Crystal, Symmetry, System, Functional, Remark, Result, lab value
ordered ErTe₀.₅S₀.₅, No. 160, (01-12)-oriented surface, RPBE, "on the Er side of (01−12), next to Er", RPBE dissociative adsorption energy of H₂ (adjacent fragments) -1.37 eV, -
HgSb₄Te₇, No. 164, -, HSE06 hybrid DFT, -, theoretical energy band gap 0.23 eV, -
FeNb3Se10, Pm, -, r2SCAN+rVV10, -, theoretical energy band gap 0.00 eV, -
CoF₄Tl₂, No. 139, -, r2SCAN meta-GGA, -, largest atom-resolved magnetic moment 2.57 Bohr magnetons; J_s 0.00 T; energy of the lowest non-ferromagnetic order relative to the ferromagnetic state -52 meV per magnetic atom, -
m-lanthanum vanadate, -, (100)-oriented surface, r2SCAN meta-GGA, -, γ_surf 0.57 J/m2, -
β′-MoO3, P21/c, "neutral O vacancy, O-rich", r2SCAN meta-GGA, -, E_form 2.63 eV, -
Cs₄I₅Tl, No. 79, "V_{I}⁰, I-rich regime", r2SCAN+rVV10, -, E_form 3.27 eV, -
HfPtZn, No. 62, (101)-oriented surface, DFT (PBEsol), -, electron work function 4.30 eV, -
ordered W₀.₆₂₅Mo₀.₃₇₅, No. 123, -, r2SCAN+rVV10, -, mass per unit volume 15.97 g/cc; ΔE vs. competing phases 4 meV atom⁻¹; energy of cohesion 7.50 eV per atom; N(E_F) 0.44 per eV per atom, -
TaTc, No. 221, -, r2SCAN meta-GGA, -, mass per unit volume 14.52 g/cc; ΔE vs. competing phases -181 meV atom⁻¹; energy of cohesion 7.69 eV per atom; N(E_F) 0.21 per eV per atom, -
iron telluride, No. 67, -, r2SCAN+rVV10, -, V/N 25.1 Å³/atom, FeTe (P63/mmc): volume 17.67 Å³/atom (diffraction)
Cd2OS, I-42d, -, DD-RSH-CAM with spin-orbit coupling, -, offset of the lowest direct gap above the band gap calculated with DD-RSH-CAM 0.00 eV, -
CsMg₄P₃, No. 166, -, HSE06 hybrid DFT, -, theoretical energy band gap 1.82 eV, -
Cu2ZnGeTeS3, Cm, (010) surface, r2SCAN meta-GGA, -, γ_surf 0.50 J/m2, -
SrRhSi2, P21/m, -, r2SCAN meta-GGA, -, shear elastic modulus 59 GPa; modulus of elasticity 148 GPa, -
Co₇Fe₃, No. 12, -, r2SCAN meta-GGA, -, V/N 11.2 Å³/atom, -
CrO₇P₂, No. 4, (001)-oriented surface, r2SCAN+rVV10, -, γ_surf 0.86 J/m2, -
Lu₂O₅Ti, No. 63, Liᵢ, "the study of a defect (r2SCAN, against HSE06's band edges, with one trapped carrier's self-interaction removed)", -, defect formation energy at mid-gap under the most favorable growth conditions -1.06 eV; midgap interstitial formation energy E_form relative to the elemental phase -2.42 eV, -
Ge₄ScTh, No. 38, (102)-oriented surface, RPBE, "on the second side of (102), next to Ge and Th", "activation barrier E_a for N₂(ads) dissociation calculated with the RPBE functional 1.38 eV; activation barrier E_a for dissociating gaseous N₂ on the surface, calculated with the RPBE functional 1.12 eV; RPBE energy of the N₂ dissociation transition state relative to the gas-phase molecule and clean surface 1.119 eV", -
AlAuSe₂, No. 84, -, HSE06 hybrid DFT, -, theoretical energy band gap 3.40 eV, -
AgCa₂O₆Sb, No. 14, -, HSE06 hybrid DFT, -, theoretical direct band gap 2.75 eV, -
AgPtPS2, Cmc21, -, r2SCAN meta-GGA, -, shear elastic modulus 34 GPa; modulus of elasticity 93 GPa, -
C₃Mo₂Nb₂, No. 12, single germanium impurity atom, r2SCAN meta-GGA, -, solution energy of Ge 3.09 eV; heat of solution of germanium at its solubility limit 3.47 eV; volume change per Ge solute atom 7.0 Å3, -
CGe₇O₄₀Sn₂₄, No. 1, -, r2SCANh, -, net magnetic moment μ 0.00 μB per atom, -
FGaO, No. 62, -, "the study of doping limits (r2SCAN, against HSE06's band edges)", -, p-type pinning energy relative to the VBM 1.76 eV; n-type dopability limit below the conduction-band minimum (CBM) 0.69 eV, -
N₄Sc₃Zr, No. 221, -, r2SCAN meta-GGA, -, mass per unit volume 5.09 g/cc; ΔE vs. competing phases -5 meV atom⁻¹; energy of cohesion 6.78 eV per atom; N(E_F) 0.13 per eV per atom, -
CdSb₂, No. 98, Fᵢ, "the study of a defect (r2SCAN+rVV10, against HSE06's band edges)", -, defect formation energy at mid-gap under the most favorable growth conditions 0.70 eV; midgap interstitial formation energy E_form relative to the elemental phase -3.01 eV, -
LiN2, P63/mmc, -, r2SCAN meta-GGA, -, formation energy per atom -0.28 eV per atom, -
Bi₁₇In₆O₃₆Sb, No. 1, -, r2SCANh, -, net magnetic moment μ 0.00 μB per atom, -
Ag₁₇Pt₉Tl, No. 160, spin polarisation off, r2SCAN meta-GGA, -, V/N 16.6 Å³/atom, -
SnYZr₂, No. 63, -, DFT (PBEsol), -, surface energy weighted by Wulff facet area fractions 1.26 J/m2; fractional area of the dominant set of symmetry-equivalent faces on the Wulff polyhedron 39 %; flatness of the Wulff polyhedron 1.65; elongation of the equilibrium crystal habit 1.01; ECS sphericity 0.88; formation energy of a 5-nanometer particle -0.252 eV per atom, -
NSb₂Zr₆, No. 12, -, DFT (PBEsol), -, net magnetic moment μ 0.00 μB per atom, -